Simulation summary

Task: estimate the DFT-PBE result for an atomically thin sheet of NiO.
Answer: net magnetic moment 0.55 μB/atom

Task: estimate the DFT-PBE result for an atomically thin sheet of V$_2$MoReSeS$_7$.
Answer: net magnetic moment 0.08 μB/atom

Task: estimate the optB88-vdW result for MnB$_2$ (P6/mmm, #191) (biaxially strained by -2.4% in the (11-20) plane) (remark: not the ground state).
Answer: net magnetic moment 0.57 μB/atom
As measured, unstrained MnB2 (AlB2 type, P6/mmm) has a saturation moment per atom of 0.0833 μB (bulk magnetic measurements).

Q: What does DFT (LDA) give for NiAs-type CrSb?
A: The net magnetic moment is 1.28 μB/atom.

Task: estimate the RPBE result for AlMoCo6 (P4/mmm).
Answer: net magnetic moment 0.52 μB/atom

Task: estimate the DFT-PBE result for an atomically thin sheet of NiClI.
Answer: net magnetic moment 0.66 μB/atom

Q: What does LAK give for Cr$_3$GaN (Pm-3m, #221) (constrained to the Co$_3$GaN lattice)?
A: The net magnetic moment is 1.25 μB/atom.

Q: What does DFT-PBEsol give for CK4MoO6 (C2, #5)?
A: The net magnetic moment is 0.17 μB/atom.

Task: estimate the DFT-PBEsol result for CoCd$_2$TeO$_6$ (Fm-3m, #225).
Answer: net magnetic moment 0.32 μB/atom

Task: estimate the DFT (LDA) result for CeRuPO (P4/nmm, #129) (at 15 gigapascals).
Answer: net magnetic moment 0.05 μB/atom
In the lab, CeRuPO (tetragonal ZrCuSiAs type, P4/nmm) at ambient pressure shows a saturation moment per atom of 0.3 μB (single crystal, in a saturating field, in the basal plane, magnetization).

Q: What does PBE+D3(BJ) give for CuCl2 (R-3m)?
A: The net magnetic moment is 0.33 μB/atom.

Task: estimate the DFT (r2SCAN) result for Mn2NF (R-3m) (remark: not the ground state).
Answer: net magnetic moment 2.37 μB/atom

Q: What does DFT-PBEsol give for WMn (R-3m, #166) (remark: not the ground state; doubtful)?
A: The net magnetic moment is 0.55 μB/atom.

Task: estimate the DFT-PBEsol result for MnTe (P6$_3$/mmc, #194) (biaxially strained by +0.5% in the (11-20) plane).
Answer: net magnetic moment 0.00 μB/atom

Q: What does vdW-DF-cx give for double perovskite Ba$_2$NiMoO$_6$ (remark: not the ground state)?
A: The net magnetic moment is 0.20 μB/atom.

Q: What does DFT-PBE give for FeCoMnNi (P4mm, #99) (constrained to the FeCoPtNi lattice)?
A: The net magnetic moment is 2.21 μB/atom.
In the lab, unstrained FeCoMnNi (fcc, Fm-3m) shows a saturation moment per atom of 0.19 μB (as-cast, not at 0 K).

Q: What does BLYP give for WVO$_4$ (Cmmm, #65)?
A: The net magnetic moment is 0.34 μB/atom.

Q: What does DFT-PBE give for Fe$_5$Ni$_2$Pt (Pm, #6) (at 6 gigapascals)?
A: The net magnetic moment is 1.81 μB/atom.

Q: What does DFT-PBEsol give for La$_2$NiMnS$_6$ (Fm-3m, #225) (at 2.5 gigapascals)?
A: The net magnetic moment is 0.34 μB/atom.

Q: What does DFT (r2SCAN) give for CsCuCl3 (P63/mmc)?
A: The net magnetic moment is 0.20 μB/atom.

Task: estimate the DFT (r2SCAN) result for B2 NiMn (Pm-3m, #221).
Answer: net magnetic moment 2.41 μB/atom

Task: estimate the r2SCAN+rVV10 result for Co$_2$NiAl$_4$ (Cm, #8).
Answer: net magnetic moment 0.22 μB/atom

Task: estimate the DFT-PBEsol result for NaKMnF$_4$ (I4mm, #107).
Answer: net magnetic moment 0.71 μB/atom

Task: estimate the AM05 result for FeTaO$_2$Se$_2$ (P2/m, #10) (ε_[001] = -1.5%, uniaxial).
Answer: net magnetic moment 0.00 μB/atom

Task: estimate the DFT-PBE result for CrZrCN (R3m) (remark: not the ground state).
Answer: net magnetic moment 0.60 μB/atom

Task: estimate the rSCAN result for ReNiAs (F-43m) (on the lattice of ReNiSb).
Answer: net magnetic moment 1.17 μB/atom

Task: estimate the PBE+U result for Mg4Co6O13 (Fmm2).
Answer: net magnetic moment 0.00 μB/atom

Q: What does BLYP give for LiMnAs (P4/nmm, #129)?
A: The net magnetic moment is 0.00 μB/atom.

Q: What does SCAN give for MnFePtNi (Pmmm, #47) (biaxially strained by +3% in the (010) plane) (remark: not the ground state)?
A: The net magnetic moment is 1.93 μB/atom.

Task: estimate the vdW-DF-C09 result for AgFeO2 (Cmcm) (+2% uniaxial strain along [100]).
Answer: net magnetic moment 0.00 μB/atom

Q: What does DFT-PBE give for full-Heusler Co$_2$MnGa?
A: The net magnetic moment is 1.03 μB/atom.
Experimentally, Co2MnGa (Fm-3m) has a saturation moment per atom of 1.035 μB (5 K, magnetometry).

Q: What does DFT-PBE give for HfTi$_2$VO$_8$ (Cm, #8) (biaxially strained by +3% in the (001) plane)?
A: The net magnetic moment is 0.08 μB/atom.